Simulation summary

| compound | space group | system | functional | remark | result | observed |
|---|---|---|---|---|---|---|
| BaSrZr2O6 | Amm2 | +2.4% uniaxial strain along [001], other dimensions held | HSE06 hybrid DFT | - | calculated minimum direct energy gap 5.120 eV | - |
| CsCl-type LiAg | Pm-3m | - | r2SCAN meta-GGA | - | V/N 15.6 A^3/atom | volume = 15.90 Å³/atom (diffraction) |
| tetragonal TiAlN2 | No. 123 | - | MACE-MPA-0 (machine-learned potential) | - | V/N 9.2 A^3/atom | - |
| trigonal InY2AlN4 | No. 156 | P3m1 order with 10% unlike pairs | MACE-MPA-0 (machine-learned potential) | - | V/N 15.9 A^3/atom | - |
| cubic LiPtIn2 | No. 225 | - | BLYP | - | DOS within ~0.2 eV of E_F 0.271 states/eV per atom; average Fermi velocity 10.40 10⁵ m/s | - |
| Na2HgI4 | I-4 | +2% biaxial strain in the (001) plane | PET-OMat-S (machine-learned potential) | - | strain energy 0.816 meV per atom; mean in-plane stress σ_∥ (positive = tensile) 0.141 GPa | - |
| Ti2TaNbCo8 | R3m | - | MACE-MPA-0 (machine-learned potential) | - | formation energy per atom -0.25 eV atom⁻¹ | - |
| 15R-SiC | R3m | -1% biaxial strain in the (0001) plane | r2SCAN meta-GGA | - | ε(0) 9.9 | unstrained SiC (15R, R3m): static permittivity = 9.7 (in the basal plane) |
| rhombohedral ScAsSe2Te | No. 160 | - | PBE+D3(BJ) | without LO-TO splitting | highest-frequency Γ mode without LO–TO splitting 271 cm⁻¹ | - |
| wurtzite InN | - | +3% biaxial strain in the (0001) plane, other dimensions held | PBE0 | doubtful: it includes the strain energy of another functional's geometry | strain energy 24.30 meV per atom | - |
| Sr2HgGa2O6 | R-3m | on the lattice of Ba2HgGa2O6 | DFT (PBEsol) | - | electron band mass 0.20 m_0 | - |
| Ga3AlSb4 | R3m | +2.25% shear strain between [0001] and [1-100] | DFT-LDA | - | average nearest-neighbour interatomic distance 2.623 angstrom; minimum first-shell distance around Al 2.631 angstrom; longest center-to-vertex distance in the Al coordination polyhedron 2.654 angstrom | - |
| cubic NiPbC | No. 216 | - | DFT (PBEsol) | - | ρ 10.11 g cm⁻³; average nearest-neighbour interatomic distance 2.457 angstrom; a 5.674 angstrom; average Pb-site bond length (4 nearest neighbors) 2.457 angstrom | - |
| elpasolite K2NaAlF6 | - | - | DFT (PBEsol) | doubtful | hole effective mass m_h* harmonically averaged over directions 4.175 m_0 | - |
| hexagonal MoReS4 | No. 187 | at 2 GPa | DFT (PBE) | - | net magnetization 0.00 Bohr magnetons per atom | - |
| rock-salt HfC | - | +0.5% uniaxial strain along [001] | SevenNet-l3i5 (machine-learned potential) | without LO-TO splitting | highest-frequency Γ mode without LO–TO splitting 316 cm⁻¹ | - |
| tetragonal ScInN2 | No. 123 | - | PW91 | - | calculated minimum direct energy gap 0.930 eV | - |
| hexagonal LiIn3 | No. 194 | - | optB86b-vdW | doubtful: it includes the strain energy of another functional's geometry | formation energy per atom -0.14 eV atom⁻¹ | - |
| orthorhombic Ge2SbS2I3 | No. 63 | at 2 GPa | DFT (PBEsol) | doubtful | hole effective mass m_h* harmonically averaged over directions 0.856 m_0 | - |
| trigonal TiSiC2 | No. 156 | -2% biaxial strain in the (0001) plane | DFT (PBE) | doubtful | mean high-frequency relative permittivity 14.62 | - |
| trigonal WMoS2Se2 | No. 156 | at 0.5 GPa | DFT (PBE) | - | electron band mass 0.53 m_0 | - |
| tetragonal In2GaAs3 | No. 119 | - | HSE06 hybrid DFT | - | calculated minimum direct energy gap 0.340 eV | - |
| cubic Li2ErIn | No. 225 | - | DFT-LDA | - | net magnetization 0.63 Bohr magnetons per atom | - |
| Na2TaNbO6 | R3 | - | TPSS | doubtful | hole effective mass m_h* harmonically averaged over directions 4.481 m_0 | - |